According to r²SCAN, SrNb5O13 [Pbcm, no. 57] has a net magnetization of 0.046 T and a P(EF) of 63 %.
According to r²SCAN, NiRh5Pt6 [Immm] has a net magnetization of 0.42 T and a P(EF) of 1 %.
At the r²SCAN+U+rVV10 level, CsYMnCl6 [P312, no. 149] shows a net magnetization of 0.19 T.
According to r²SCAN+U, CsPuIrO6 [C2/m, no. 12] has a net magnetization of 0.056 T and a P(EF) of 17 %.
At the r²SCAN level, TaCoRh2 [P4/mmm, no. 123] shows a net magnetization of 0.34 T and a P(EF) of -63 %.
At the r²SCAN+U+rVV10 level, Rb2KTiBr6 [Pmmn, no. 59] shows a net magnetization of 0.032 T.
At the r²SCAN+U level, perovskite YbCoO3 shows a net magnetization of 0.23 T.
According to r²SCAN, FeNi2 [C2/m] has a net magnetization of 1.54 T and a P(EF) of -66 %. In the lab, FeNi2 (alloy, Fm-3m) shows a saturation moment per atom of 1.444 μB (2 K, SQUID).
At the r²SCAN+rVV10 level, NaInPaBr6 [P-31c] shows a net magnetization of 0.036 T.
According to r²SCAN, Ni5Pt6Ga [Immm] has a net magnetization of 0.45 T and a P(EF) of -64 %.
At the r²SCAN level, hexagonal europium hydroxide shows a net magnetization of 1.10 T.
At the r²SCAN level, Sr2CdRuO6 [C2/m, no. 12] shows a net magnetization of 0.17 T and a P(EF) of 100 %.
At the r²SCAN level, Sc3NbCo4 [I4/mmm, no. 139] shows a net magnetization of 0.23 T and a P(EF) of 57 %.
At the r²SCAN level, ZrFeIr4Zn2 [P4/mmm, no. 123] shows a net magnetization of 0.42 T and a P(EF) of 53 %.
At the r²SCAN level, KGdP4O12 [C2/c] shows a net magnetization of 0.34 T.
According to r²SCAN, Pb2YbSbO6 [C2/m, no. 12] has a net magnetization of 0.083 T.